Computed values

| crystal | symmetry | case | functional | remark | computed energy gap [eV] | experiment |
|---|---|---|---|---|---|---|
| LaYAl2O6 | I-42m | -1.2% uniaxial strain along [100] | HSE06@PBE | - | 5.38 | - |
| HfSnO4 | Cmmm | +2.4% [001] uniaxial strain, lateral dimensions fixed | GW (G0W0@PBE) | - | 3.69 | - |
| WMoO6 | P21/m | P21/m configuration, 0% heteroatomic pairs | LDA | - | 1.03 | - |
| Mo2V2S7Se | Pm | -3% [001] uniaxial strain | PBE+D3(BJ) | - | 0.00 | - |
| GeBiSb3S7 | P3m1 | at 2 gigapascals | PBE0@PBE | doubtful: the step to a band edge, which was taken from another method's bands, may not hold here | 1.10 | - |
| SrAu5 | P6/mmm | -0.75% [0001] uniaxial strain | LDA | - | 0.00 | - |
| Cu2WS2Se2 | - | two-dimensional (2D) nanosheet | LDA | - | 1.36 | - |
| gamma-TeO2 | P212121 | biaxial ε∥ = -1.5%, (001) plane | PBE | - | 2.92 | unstrained TeO2 (P41212): band gap = 3.58 eV (powder, 295 K, diffuse reflectance) |
| Ca2OsH6 | Fm-3m | - | r2SCAN | - | 3.13 | - |
| Sr2ZrTiO6 | Amm2 | - | PBE+U | - | 3.04 | - |
| Y2InGa3N6 | P31m | - | r2SCAN+rVV10 | - | 1.32 | - |
| chalcopyrite LiGaTe2 | - | - | PBE | - | 1.63 | band gap = 2.41 eV |
| β-Fe2PO5 | I41/amd | +0.5% [110] uniaxial strain | r2SCAN | - | 0.00 | - |
| Hf2ZrTiO8 | Pm | - | mBJ | - | 4.06 | - |
| BaCaTi2O6 | R3m | - | r2SCAN0 | - | 4.83 | - |
| BaMoP2O8 | C2/m | biaxial ε∥ = -1%, (001) plane | LDA | - | 0.00 | - |
| ZnSe | P3m1 | at the lattice parameters of ZnS | PBE0@PBE | - | 3.81 | unstrained ZnSe (cubic, F-43m): band gap = 2.8 eV |
| LaYO3 | P-3m1 | biaxial ε∥ = +1%, (10-10) plane | HSE06@PBE | - | 5.74 | - |
| InAlN2 | Cm | +3.6% [010] uniaxial strain | PBE+D3 | - | 1.21 | Al0.5In0.5N (alloy, wurtzite, P63mc): optical gap = 2.56 eV (film, sputtered on sapphire, degenerate n-type 10^20-10^21 cm-3, Burstein-Moss shifted) |
| Sn3Se5S | - | sheet | revPBE | - | 0.94 | - |
| TaSbO5 | I4mm | at 6 gigapascals | PBE | - | 2.13 | - |
| Ga2AsSb | P-4m2 | at 1 GPa | WC | - | 0.00 | GaAs0.5Sb0.5 (alloy, F-43m) at ambient pressure: band gap = 0.81 eV |
| GeSi3C3Sn | R3m | +0.5% [1-100] uniaxial strain | optB88-vdW | - | 0.00 | - |
| K4P3Br3 | Cm | at 1.5 GPa | HSE06@PBE | - | 2.28 | - |
| Li4PCl | R-3m | biaxial ε∥ = +1%, (0001) plane | r2SCAN0 | - | 2.40 | - |
| CuW | P4/mmm | - | LDA | - | 0.00 | - |
| KHV2O6 | R3 | - | PBEsol | - | 2.20 | - |
| Ni4HfZrSi4 | Cmmm | -0.5% [010] uniaxial strain | rSCAN | - | 0.00 | - |
| AlTaO4 | Cmc21 | -1.5% uniaxial strain along [001] | PBEsol0 | - | 5.46 | - |
| CdMg3S2Se2 | Cmm2 | biaxial ε∥ = -0.75%, (001) plane | HSE06@PBE | - | 3.12 | - |
| cinnabar HgTe | - | at 1 gigapascals | GLLB-SC | - | 0.87 | HgTe (F-43m) at ambient pressure: band gap = 0.0 eV (300 K) |
| Sr2TiSnO6 | Pmm2 | - | PBE | - | 2.37 | - |